Q: What does PBE give for TiNbSi₄ (#22)?
A: The formation energy is -0.56 eV per atom.

Task: estimate the vdW-DF-C09 result for HfZr₂MoO₈ (#115) (remark: doubtful: it includes the strain energy of another functional's geometry).
Answer: formation energy -3.27 eV per atom

Task: estimate the HSE06@PBE result for SrPbHf₂O₆ (#38) (-1.6% [010] uniaxial strain).
Answer: calculated E_g (direct) 4.666 eV

Task: estimate the optB88-vdW result for PbSnCTe (R3m).
Answer: mean Fermi speed 3.227 10⁵ m/s

Task: estimate the PBEsol result for a free-standing 2D crystal of ZrS₂ (zirconium disulfide) (at the lattice parameters of ZrSe₂) (remark: without LO-TO splitting).
Answer: highest-frequency Γ mode without LO–TO splitting 320 cm^-1

Q: What does PBEsol give for corundum-type Mg₄Ta₂O₉?
A: The cell parameter a is 5.159 Å, the cell length c is 14.01 Å, the crystal density is 6.200 g/cc and the average nearest-neighbor distance ⟨d_NN⟩ is 1.968 Å.
Experimentally, it has a = 5.165, c = 14.046 Å (diffraction).

Task: estimate the rVV10 result for TaPtSe₄ (#10).
Answer: mean distance between the tantalum site and the 6 closest atoms 2.631 Å

Task: estimate the PBEsol result for CuGaPCl (#24).
Answer: volume 20.1 Å3/atom

Q: What does PBE give for SnSiO₄ (#9)?
A: The distance from silicon to the closest atom in its first coordination shell is 1.620 Å and the longest center-to-vertex distance in the Si coordination polyhedron is 1.649 Å.

Q: What does LAK give for CoAuAg₂ (#25) (remark: doubtful)?
A: The mean Fermi speed is 3.044 10⁵ m/s.

Task: estimate the PBEsol result for CuScO₂ (copper scandium oxide) (#194) (at the lattice parameters of CuGaO₂) (remark: without LO-TO splitting).
Answer: highest-frequency Γ mode without LO–TO splitting 831 cm^-1

Task: estimate the LDA result for In₃I₂Br (#187).
Answer: softest optical mode frequency at q = 0 (negative if unstable) 34.56 cm^-1

Task: estimate the MACE-MPA-0 (machine-learned potential) result for TaSbS₅ (#107) (remark: without LO-TO splitting).
Answer: highest-frequency Γ mode without LO–TO splitting 443 cm^-1

Q: What does r2SCAN give for HfWV₂O₈ (#3)?
A: The N(E) within ~0.4 eV of E_F is 0.360 states/eV per atom, the spin polarisation in the vicinity of the Fermi level is 96.55 % and the largest local spin magnetic moment μ_spin is 1.568 μ_B.

Q: What does SevenNet-l3i5 (machine-learned potential) give for Hf₂Ta₂NbC₅ (#166) (-1% (0001) biaxial strain)?
A: The volume is 11.6 Å3/atom.

Q: What does PBE+D3(BJ) give for TiPt₃SSe₇ (#156) (+1.2% (112̄0) biaxial strain)?
A: The perpendicular strain ε_⊥ along the (112̄0) normal is -0.625 %.